First-principles data

## cubic AlPtLi2 [F-43m, cubic]
r²SCAN results
solar-weighted absorptance of a planar surface: 20 %
plasmonic quality factor −ε_1/ε_2 at 633 nm: 2.46
reflectance at 633 nm: 84 %
visible light transmittance of a film 10 nm thick: 42 %

## hexagonal Hg2CaLi3 [P6/mmm, hexagonal], wavelength: 555, thickness: 10
GGA-PBEsol results
a* (+ red, − green): -2
CIE b*: 8
CIELAB chroma: 8
solar-weighted absorptance of a planar surface: 24 %
visible light transmittance of a film 10 nm thick: 45 %
width of the photon-energy interval showing hyperbolic behaviour: 0.00 eV

## AcTaO4 [Cmc21]
r²SCAN results
calculated minimum direct band gap: 3.82 eV

## monoclinic RePbO4Cl [Cm, monoclinic]
HSE results
calculated energy gap: 3.78 eV

## rhombohedral InNaS2 [R-3m, rhombohedral], temperature: 300
Boltzmann equation in PET-MAD (on a structure that the potential relaxed and DFT didn't) results
mean free path above which phonons carry half of the heat at room temperature (Boltzmann transport, machine-learned potential): 13.5 nm

## Ag2ZnSiS4 [Pc], temperature: 300, bands: hse06, carriers: holes, doping: 19
phonons at Γ and the response to a field (r2SCAN) results
static dielectric constant used in AMSET: 8.5
effective polar optical phonon energy: 32 meV

## orthorhombic NiTiSi
r²SCAN results
ρ: 5.75 g/cm3
E_compound − E_competing phases: -81 meV atom⁻¹
E_coh per atom: 5.54 eV atom⁻¹
DOS at the Fermi level: 0.12 per eV per atom

## triclinic H4F7N [P1, triclinic]
HSE results
calculated minimum direct band gap: 9.07 eV

## ScAg2Al [Fm-3m]
r²SCAN results
magnetization M: 0.00 μB per atom

## rhombohedral BiYAg2S4 [R-3m, rhombohedral]
HSE results
calculated energy gap: 1.49 eV

## anti-CdI2-type Ag2F
r²SCAN results
magnetization M: 0.00 μB per atom

## orthorhombic BaB2O4 [Pbcn, orthorhombic]
r²SCAN results
average volume per atom: 14.1 Å³ per atom
measured: BaB2O4 (R3c): volume = 13.92 Å³/atom (323 K, diffraction)

## tetragonal ZrYSb [I4/mmm, tetragonal]
r²SCAN results
remark: the magnetic order is undecided
magnetization M: 0.13 μB per atom

## HfZrIr [Fmmm]
r2SCAN+rVV10 results
average C_abs/V of a small sphere in water (λ = 700–1350 nm): 5.1 μm² per μm³
average C_abs/V of a small sphere in water (λ = 400–700 nm): 14.3 μm² per μm³

## cubic AgCs2SbBr6
r2SCAN+rVV10, averaged at 300 K results
average effective mass of holes: 0.36 mₑ

## orthorhombic Zr2CeO6 [Pca21, orthorhombic]
PBEsol, for one domain at 0 K results
magnitude of the longitudinal piezoelectric coefficient d_33 along c: 1.1 pC/N